DFT results

With r2SCAN+rVV10, we obtain for MnAsS4 (space group C2/m) a lattice constant a of 11.63 Å, a lattice constant b of 3.389 Å, a lattice constant c of 5.942 Å, a density of 3.712 g/cm³, a mean distance to the nearest neighbour of 2.338 Å and a β of the conventional cell of 99.61 °. Calculations on a Ge dopant on an As site (site 2 of 2) in In6PAs2Sb3 (space group P3m1) (1 in every 6 substituted) with DFT-r2SCAN yield a lattice constant a of 4.446 Å, a lattice constant c of 21.94 Å, a mean distance from the doped site to its 4 nearest neighbours of 2.628 Å and a change in volume per atom of -0.137 %. With DFT-r2SCAN, we obtain for YH6Cu3O6Cl3 (space group P-3m1) (remark: not the ground state) a lattice constant a of 6.759 Å and a lattice constant c of 5.594 Å. With DFT-r2SCAN, we obtain for SrPt2In2 (space group P2_1/m) a lattice constant a of 4.876 Å, a lattice constant b of 4.606 Å, a lattice constant c of 10.46 Å and a β of the conventional cell of 93.96 °. Calculations on a Zn dopant on a Hg site in ordered Mg0.25Cd0.25Hg0.5Te (space group I-42m) (1 in every 8 substituted) with DFT-r2SCAN yield a lattice constant a of 6.523 Å, a lattice constant c of 12.98 Å, a mean distance from the doped site to its 4 nearest neighbours of 2.679 Å and a change in volume per atom of -1.340 %. Calculations on a S dopant on an As site (site 2 of 2) in In8N3As5 (space group I-4m2) (1 in every 10 substituted) with DFT-r2SCAN yield a lattice constant a of 8.070 Å, a lattice constant c of 11.26 Å, a mean distance from the doped site to its 4 nearest neighbours of 2.597 Å and a change in volume per atom of -0.547 %. Experimentally, SrFe4Cu3O12 (Im-3) has a = 7.349 Å (cubic AA'3B4O12-type perovskite). With DFT-r2SCAN, we obtain for A-site-ordered perovskite SrFe4Cu3O12 (remark: doubtful) a lattice constant a of 7.279 Å. With DFT-r2SCAN, we obtain for Ge substituting for C (next to 4 Sn) in SnSi3C (space group Imm2) (1 in 10) a lattice constant a of 3.722 Å, a lattice constant b of 3.781 Å, a lattice constant c of 26.68 Å, a mean distance from the doped site to its 4 nearest neighbours of 2.551 Å and a change in volume per atom of 2.270 %. Calculations on a Ca dopant on a Sc site (site 2 of 3) in Sc3InAl2N6 (space group Pm) (1 in every 12 substituted) with DFT-r2SCAN yield a lattice constant a of 5.365 Å, a lattice constant b of 3.117 Å, a lattice constant c of 7.659 Å, a mean distance from the doped site to its 6 nearest neighbours of 2.354 Å and a change in volume per atom of 0.965 %. Calculations on LaSAt (space group R-3m) with r2SCAN+D3(BJ) yield a lattice constant a of 4.734 Å and a lattice constant c of 33.85 Å. With DFT-r2SCAN, we obtain for a sheet of Hf2S3Te a lattice constant a of 3.732 Å, a lattice constant b of 6.450 Å and a height between the outermost atoms of 3.282 Å. With DFT-PBEsol, we obtain for IrCoGa2 (space group Fm-3m) a lattice constant a of 5.891 Å. Calculations on a N dopant on a C site in Ti2AlC MAX phase (1 in every 8 substituted) with DFT-r2SCAN yield a lattice constant a of 3.048 Å, a lattice constant c of 13.68 Å, a mean distance from the doped site to its 6 nearest neighbours of 2.086 Å and a change in volume per atom of -0.723 %. With DFT-HSE06, we obtain for a Cs dopant on a K site in KHO (space group P2_1/c) (1 in every 24 substituted) (remark: doubtful: the cells may differ in a second way, such as a distortion that only some of them made, so their differences needn't come from the stated change) a lattice constant a of 5.776 Å, a lattice constant c of 7.975 Å and a change in volume per atom of 1.412 %. With DFT-r2SCAN, we obtain for La5Zn2Te (space group I4/mcm) a lattice constant a of 8.724 Å and a lattice constant c of 12.92 Å. Measurements on LaBi2O4I (P4/mmm) find a = 4.001, c = 9.656 Å (diffraction). With DFT-r2SCAN, we obtain for LaBi2O4I (space group P4/mmm) a lattice constant a of 4.008 Å and a lattice constant c of 9.790 Å.